compound  space group  theory  remark  result  expt.
rhombohedral NaLiWO4  R-3  hybrid DFT (HSE06)  -  calculated direct band gap 6.54 eV; density 4.14 g cm⁻³; E_compound − E_competing phases 9 meV per atom  -
trigonal YZrO2N  P-3m1  hybrid DFT (HSE06)  -  calculated direct band gap 3.25 eV  -
rhombohedral holmium(III) sulfide (Ho2S3)  R-3  hybrid DFT (HSE06)  4f levels left out  calculated direct band gap 3.50 eV  Ho2S3 (monoclinic, P21/m): band gap 2.58 eV
monoclinic LaPmO3  Cm  hybrid DFT (HSE06)  4f levels left out  calculated direct band gap 5.18 eV  -
monoclinic lead carbonate (PbCO3)  P2_1/m  hybrid DFT (HSE06)  -  calculated direct band gap 5.43 eV  PbCO3 (Pnma): band gap 4.4 eV
rocksalt barium telluride  Fm-3m  r²SCANh  -  calculated direct band gap 2.87 eV; density 5.00 g cm⁻³  density 5.13 g/cm³ (298 K)
triclinic Hg6Ge3Se11  P1  DFT (r2SCAN)  -  calculated direct band gap 1.47 eV  -
tetragonal Na2Ba2OTe2  I4/mmm  hybrid DFT (HSE06)  -  calculated direct band gap 2.90 eV; density 4.29 g cm⁻³  -
cotunnite-type zirconia  Pnma  hybrid DFT (HSE06)  -  calculated direct band gap 4.49 eV; density 6.82 g cm⁻³; E_compound − E_competing phases 112 meV per atom  ZrO2 (monoclinic, P21/c): smallest direct gap 5.3 eV (electron energy loss spectroscopy); ZrO2 (phase not stated): density 6.1 g/cm³ (structural zirconia ceramic)
TlSO2Cl  P21  hybrid DFT (HSE06)  -  calculated direct band gap 3.83 eV; density 3.70 g cm⁻³  -
triclinic Ba2Zr3F16  P-1  PBE0  -  calculated direct band gap 9.10 eV; density 3.25 g cm⁻³; E_compound − E_competing phases 19 meV per atom  -
rhombohedral LiErTe2  R-3m  hybrid DFT (HSE06)  4f levels left out  calculated direct band gap 3.05 eV  -
orthorhombic KCuF4  Cmc2_1  HSE06+D3  -  calculated direct band gap 3.57 eV; density 3.58 g cm⁻³  -
tetragonal AgMgAlF6  P4_2/mmc  hybrid DFT (HSE06)  -  calculated direct band gap 5.28 eV  -
monoclinic barium carbide (BaC2)  C2/c  hybrid DFT (HSE06)  -  calculated direct band gap 3.26 eV  -
La2PdH2O2  Cmce  DFT (r2SCAN)  -  calculated direct band gap 1.38 eV  -
K2PdBr5  P4/mcc  hybrid DFT (HSE06)  -  calculated direct band gap 0.95 eV  -
monoclinic cadmium metavanadate (CdV2O6)  Cm  hybrid DFT (HSE06)  -  calculated direct band gap 3.98 eV  -
SbAsO4  P21/m  hybrid DFT (HSE06)  -  calculated direct band gap 5.03 eV; density 4.43 g cm⁻³; E_compound − E_competing phases -2 meV per atom  -
tetragonal Ag4ZrS4  I-42m  HSEsol  -  calculated direct band gap 2.76 eV; density 5.33 g cm⁻³; E_compound − E_competing phases 35 meV per atom  -
CuPtF6  P-1  DFT (r2SCAN)  -  calculated direct band gap 0.85 eV  -
monoclinic SiPN3  Cm  hybrid DFT (HSE06)  -  calculated direct band gap 5.26 eV  -
hexagonal Sr2(NO3)(OH)3  P-62m  hybrid DFT (HSE06)  -  calculated direct band gap 5.48 eV; density 3.52 g cm⁻³; E_compound − E_competing phases -10 meV per atom  -
monoclinic Lu3YTeSe5  Cm  hybrid DFT (HSE06)  -  calculated direct band gap 2.14 eV  -